We ran DFT (r2SCAN) on Na$_{2}$SO$_{4}$ (anhydrous sodium sulfate) in C2 and found that its enthalpy of formation is -1.9 eV per atom. Experimentally, Na2SO4 (Fddd) has a formation enthalpy of -1384.5 kJ/mol (298 K).

When Y$_{2}$TiSiO$_{7}$ in Cm is calculated with PBE0, the calculated VBM–CBM gap is 7.0 eV.

When h-BN in P63/mmc is calculated with derived from HSE06 and from the Bethe-Salpeter equation (on r2SCAN's bands), the lowest singlet exciton energy (minimum HSE06 direct gap minus exciton binding energy) is 5.01 eV.

When ScCo$_{2}$Al in Fm$\bar{3}$m is calculated with DFT (r2SCAN) (remark: the magnetic order is undecided), the net magnetization is 0.0 μB/atom.

We ran r2SCAN, of the electrons alone, at long wavelengths on cubic sodium tetraselenoantimonate and found that its birefringence Δn is 0.000 and its refr. index is 2.335.

When Zr$_{6}$TcAs$_{2}$ in P$\bar{6}$2m is calculated with phonons alone in r2SCAN, at 300 K, the electron mean free path λ (300 K) is 1.7 nm.

We ran DFT-PBE on PbLaTe in P4/nmm and found that its average volume per atom is 33 Å³/atom.

We ran r2SCAN, for the best-conducting or the mean polarisation on LiMgIn$_{2}$ in I4/mmm and found that its energy of the lowest-lying plasmon mode for the most conducting or the mean polarization is 11.73 eV.

When LaPdGa$_{2}$ in Cmcm is calculated with DFT (r2SCAN), the average volume per atom is 20 Å³/atom.

When Na$_{2}$HgO$_{2}$ in I4/mmm is calculated with r2SCAN+rVV10, the density is 6.19 g/cm3 and the E$_{coh}$ is 2.97 eV per atom.

We ran DFT (r2SCAN) on ThCuBiO in P4/nmm and found that its calculated VBM–CBM gap is 0.0 eV.

When Cd2AlSbSe2 in Pmn21 is calculated with hybrid DFT (HSE06), the calculated smallest direct gap is 1.05 eV and the density is 5.08 g/cm3.

When Yb$_{4}$Pd$_{7}$Ge$_{6}$ in Im$\bar{3}$m is calculated with a learned potential, at 300 K with vibrations, on a structure that the potential relaxed and DFT didn't, the mean atomic volume at T = 300 K from a machine-learned force field with lattice vibrations is 17.56 Å³/atom.

When CdIn2S4 in Fd-3m is calculated with r2SCAN+rVV10, the enthalpy of formation is -0.8 eV per atom.

We ran evGW0 on NaMg$_{4}$(AsO$_{4}$)$_{3}$ in I$\bar{4}$2d and found that its calculated VBM–CBM gap is 7.5 eV.

When ZrF$_{3}$ (zirconium(III) fluoride) in P6$_{3}$/mcm is calculated with r2SCAN, from the optical spectrum, the plasma frequency of the conduction electrons is 3.52 eV.

We ran r2SCAN+rVV10 on CsTlC4 in Immm and found that its enthalpy of formation is -0.1 eV per atom.

When SeBr$_{2}$Cl$_{2}$ in I$\bar{4}$2m is calculated with hybrid DFT (HSE06), the calculated VBM–CBM gap is 3.3 eV.

When H$_{2}$Si$_{2}$O$_{3}$ (hydridosilsesquioxane) in P6mm is calculated with r2SCAN+rVV10, the average volume per atom is 16 Å³/atom. As measured, H2Si2O3 (R-3) has a volume of 12.80 Å³/atom (29 K, diffraction).

When ordered W$_{0.5}$Mo$_{0.5}$Se$_{2}$ in P$\bar{6}$m2 is calculated with r2SCAN+D4, averaged at 300 K, the ⟨m$_{h}$*⟩ is 0.99 m₀.

We ran DFT-PBEsol on ErSc$_{3}$O$_{6}$ in Pcca (remark: 4f moments left out) and found that its net magnetization is 0.0 μB/atom.

We ran r2SCAN+rVV10 on elpasolite-type K2NaGaF6 in Fm-3m and found that its enthalpy of formation is -3.1 eV per atom.

When Ag$_{2}$Nb$_{4}$O$_{11}$ in Cmm2 is calculated with DFT (r2SCAN), the calculated VBM–CBM gap is 2.0 eV. Measurements on Ag2Nb4O11 (R3c) find a band gap of 3.1 eV.

We ran RPBE on LuAl2Si2 in P-3m1 (compare: mixture) and found that its V$_{RPBE}$ is 19.90 Å³/atom and its RPBE formation energy is -0.307 eV per atom.

We ran DFT (r2SCAN) on Zr$_{3}$O$_{3}$N$_{2}$ in Cmcm and found that its net magnetization is 0.0 μB/atom.

When Nb$_{5}$Ge$_{2}$B in I4/mcm is calculated with DFT (r2SCAN), the enthalpy of formation is -0.5 eV per atom.

We ran a relaxation time of 10 fs in r2SCAN with spin-orbit coupling on Tl$_{3}$VSe$_{4}$ in I$\bar{4}$3m (temperature: 600, doping: 21) and found that its maximum n-type power factor at 600 K (τ = 10 fs) is 37.8 μW/(cm K²) and its peak thermoelectric power factor (PF) for holes at 600 K with a constant relaxation time of 10 fs is 58.1 μW/(cm K²).

We ran r2SCAN+rVV10 on Nb$_{3}$CP$_{2}$ in P6$_{3}$/mmc and found that its maximum plasma frequency over all directions is 3.83 eV and its largest minus smallest principal plasma frequency is 0.19 eV.

We ran r2SCAN+D4 on tetradymite-type Sb$_{2}$Te$_{2}$Se and found that its enthalpy of formation is -0.2 eV per atom.

We ran AMSET in r2SCAN with spin-orbit coupling on SnGe$_{2}$O$_{6}$ in P$\bar{3}$1m (temperature: 300, carriers: electrons, doping: 19) and found that its AMSET-calculated electron mobility μ$_{e}$ at 300 K is 339 cm² V⁻¹ s⁻¹, its AMSET thermopower at n = 10¹⁹ cm⁻³ and T = 300 K is -105 μV K⁻¹ and its n-type PF_max at 300 K calculated with AMSET is 3.6 μW/(cm K²).

We ran a learned potential, Reuss's bound at 300 K, on a structure that the potential relaxed and DFT didn't on Sr$_{2}$MgNi$_{3}$N$_{3}$ in Amm2 and found that its Reuss bulk modulus at 300 K from a machine-learning interatomic potential is 82.8 GPa.

When kyanite-type Al$_{2}$GeO$_{5}$ is calculated with DFT (r2SCAN), the average volume per atom is 10 Å³/atom.